First-principles data

Crystal  Symmetry  Case  Functional  Remark  Result  experiment
MoReTe4  P-6m2  1 GPa  rVV10  -  atomic volume 26.1 Å3/atom  -
Ge8SSe7  Pm  +1.2% uniaxial strain parallel to [010]  HSE06@PBE  -  calculated VBM–CBM gap 1.20 eV  -
C  R-3m  under biaxial strain of +1.2% in the (0001) plane  rev-vdW-DF2  -  out-of-plane strain ε⊥ for the (0001) orientation 0.323 %  -
MoCrS4  P-6m2  -  SevenNet-0+D3(BJ) (machine-learned potential)  -  formation energy from the elements -0.88 eV/atom  -
NaCl  P63/mmc  relaxed from P-62m  GGA-PBE  -  mean electronic dielectric constant ε∞ 2.471; long-wavelength index of refraction (isotropic average) 1.572; optical anisotropy Δn (ne − no) 0.019  NaCl (Fm-3m): refractive index = 1.54 (approximate); NaCl (cubic, Fm-3m): electronic permittivity = 2.25
MgZn7O8  Amm2  -  r²SCAN  -  atomic volume 11.8 Å3/atom  -
HfReS2Se2  P3m1  under biaxial strain of +3% in the (0001) plane  PBE+D3(BJ)  -  electronic DOS in a window of about ±0.2 eV centered on the Fermi energy 0.507 states/eV per atom; elastic strain energy 23.33 meV per atom; average of the two in-plane principal stresses (tension taken as positive) 5.967 GPa  -
InAlAsP  Pmm2  using the InGaAsP cell parameters  PET-OMat-S (machine-learned potential)  -  bulk modulus B 60 GPa  -
MgGeN2  R-3m  -0.8% uniaxial strain parallel to [0001]  PBE+D3+SOC  -  calculated VBM–CBM gap 2.23 eV  MgGeN2 (Pna21): band gap = 4.28 eV (film, optical transmittance)
ZrVWC2  R3m  (0001) in-plane biaxial strain of +2.4%, no out-of-plane cell relaxation  vdW-DF-cx  -  electronic DOS in a window of about ±0.2 eV centered on the Fermi energy 0.324 states/eV per atom  -
CSiO4  I41md  -  GGA-PBEsol  -  calculated minimum direct band gap 4.891 eV  -
L12 Ni3Pd  Pm-3m  -  GGA-PBEsol  -  lowest ω_opt(Γ) (< 0 if imaginary) 170.5 cm^-1  -
In2Ga3As5  C2  -  vdW-DF  -  atomic volume 27.9 Å3/atom  -
ScInN2  C2/m  +1.6% biaxial strain in the (001) plane  PET-OMAD-S (machine-learned potential)  -  elastic strain energy 7.049 meV per atom; average of the two in-plane principal stresses (tension taken as positive) 5.842 GPa  -
rock-salt MgS  Fm-3m  -  SCAN  -  formation energy from the elements -1.70 eV/atom  formation enthalpy = -345.7 kJ/mol (niningerite, 298.15 K)
ScInGa2O6  Cm  under biaxial strain of +3% in the (001) plane  MACE-MPA-0 (machine-learned potential)  -  elastic strain energy 15.06 meV per atom; average of the two in-plane principal stresses (tension taken as positive) 6.446 GPa  -
Bi2CoFeO6  R3  -  MACE-MPA-0 (machine-learned potential)  -  G_Hill 35.61 GPa; isotropic Young's modulus in the Voigt–Reuss–Hill (VRH) scheme 91.81 GPa; elastic stiffness constant C11 162.6 GPa; elastic stiffness constant C12 85.29 GPa; elastic stiffness constant C13 27.35 GPa; elastic stiffness constant C33 95.32 GPa  -
BaRuBi2  I4/mmm  -  DFT-LDA  doubtful: it includes the strain energy of another functional's geometry  formation energy from the elements -0.28 eV/atom  -
W3NbS6Se2  P3m1  -  GFN1-xTB (tight binding)  -  electronic DOS in a window of about ±0.4 eV centered on the Fermi energy 0.289 states/eV per atom; G_Hill 26.05 GPa; isotropic Young's modulus in the Voigt–Reuss–Hill (VRH) scheme 68.26 GPa; elastic stiffness constant C11 176.8 GPa; elastic stiffness constant C12 34.90 GPa; elastic stiffness constant C13 14.10 GPa  -
HfCrN2  P4/mmm  -  GGA-PBE  -  lowest ω_opt(Γ) (< 0 if imaginary) 152.8 cm^-1  -
HfTaTi2Si4  Pm  -  GGA-PBEsol  -  atomic volume 15.2 Å3/atom  -
Ba2TiNbO6  P4/mmm  +1% uniaxial strain parallel to [100]  vdW-DF-cx  -  atomic volume 13.3 Å3/atom  -
SrMgGe  F-43m  -  SevenNet-l3i5 (machine-learned potential)  -  formation energy from the elements -0.44 eV/atom  -
KMgSb  P4/nmm  under biaxial strain of -3% in the (110) plane  r2SCAN+D4  doubtful  direction-averaged hole mass mh (harmonic mean) 0.575 m0  -
alpha-Ti  -  -  PET-OMat-S (machine-learned potential)  -  lowest ω_opt(Γ) (< 0 if imaginary) 154.3 cm^-1  -
Ga3AlN2AsP  Cm  (010) in-plane biaxial strain of +1.5%, no out-of-plane cell relaxation  DFT-LDA  -  electronic DOS in a window of about ±0.2 eV centered on the Fermi energy 0.098 states/eV per atom; elastic strain energy 5.497 meV per atom; average of the two in-plane principal stresses (tension taken as positive) 3.798 GPa  -
Ag5PS4Cl2  Amm2  -  BLYP  -  calculated VBM–CBM gap 1.48 eV  band gap = 2.71 eV (powder, UV-vis-NIR diffuse reflectance)
NiCuMg  P3m1  -  SevenNet-0 (machine-learned potential)  -  G_Hill 34.38 GPa; isotropic Young's modulus in the Voigt–Reuss–Hill (VRH) scheme 93.04 GPa; elastic stiffness constant C11 138.4 GPa; elastic stiffness constant C12 98.12 GPa; elastic stiffness constant C13 72.00 GPa; elastic stiffness constant C33 190.7 GPa  -
GaSbO4  P3121  -  GGA-PBE  -  ρ 4.330 g cm⁻³; mean nearest-neighbour (NN) spacing 1.866 Å; a-axis lattice constant 5.280 Å; c lattice constant 12.17 Å; average distance from the Sb site to its 4 nearest neighbors 1.902 Å  GaSbO4 (tetragonal, P42/mnm): density = 6.57 g/cm³
Ti2Si3C5  P3m1  -  SevenNet-0 (machine-learned potential)  -  atomic volume 11.4 Å3/atom  -
perovskite LuCrO3  -  -  GGA-PBEsol  not the ground state  atomic volume 10.5 Å3/atom  -
Fe2PtPdNi4  Pmmm  using the Fe2CoPdNi4 cell parameters  GGA-PBEsol  -  mean nearest-neighbour (NN) spacing 2.436 Å; average distance from the Pt site to its 12 nearest neighbors 2.570 Å  -